Simulation summary

Q: What does MS2 give for goslarite (ZnSO$_4$·7H$_2$O)?
A: The theoretical band gap is 5.18 eV.

Task: estimate the PBE0 result for orthorhombic CsB$_3$O$_5$ in P2$_1$2$_1$2$_1$, orthorhombic (geometry optimized with r2SCAN).
Answer: theoretical band gap 7.98 eV
In the lab, it shows an optical gap of 7.42 eV (absorption edge).

Q: What does HSE06 hybrid DFT give for tetragonal Pb$_2$CsBr$_5$ in I4/mcm, tetragonal (geometry: r2SCAN-rVV10)?
A: The theoretical band gap is 3.90 eV.
When Pb2CsBr5 (I4/mcm) is measured, the optical gap is 3.4 eV (tetragonal layered, single crystal, UV-vis absorption).

Task: estimate the PBE0 result for CsCeCdSe3 in Cmcm.
Answer: theoretical band gap 3.76 eV
Measurements on CsCeCdSe3 (Cmcm) find a band gap of 2.4 eV (orthorhombic).

Q: What does HSE06, corrected for spin-orbit coupling give for double perovskite TaAlCa$_2$O$_6$?
A: The theoretical band gap is 5.84 eV.

Q: What does an optimally tuned hybrid with spin-orbit coupling give for monoclinic In$_3$CuK$_2$Se$_6$ in C2/c, monoclinic (geometry: r2SCAN-rVV10)?
A: The theoretical band gap is 2.47 eV.

Task: estimate the r2SCAN+U result for rutile FeF2 in P42/mnm.
Answer: theoretical band gap 2.93 eV

Task: estimate the QSGW with the vertex result for 1T-PtS$_2$ (geometry: r2SCAN-rVV10).
Answer: theoretical band gap 1.08 eV
In the lab, it shows a band gap of 0.95 eV.

Q: What does G0W0@r2SCAN give for LuCd4O(BO3)3 in Cm (on the r2SCAN structure)?
A: The theoretical band gap is 4.27 eV.

Task: estimate the HSE06 hybrid DFT result for pyrite-type PtSb2 in Pa-3.
Answer: theoretical band gap 0.06 eV
Experimentally, PtSb2 (Pa-3) has a band gap of 0.11 eV (single crystal, thermal gap, from intrinsic region 120-300 K, resistivity vs temperature).

Task: estimate the DD-r2SCANH with spin-orbit coupling result for Ga2SnGeS6 in Fdd2 (on the r2SCAN+rVV10 structure).
Answer: theoretical band gap 2.53 eV

Q: What does r2SCANh give for monoclinic La$_2$O$_6$S in C2/c, monoclinic?
A: The theoretical band gap is 6.41 eV.
Measurements on La2O6S (C2/c) find a band gap of 5.3 eV (monoclinic).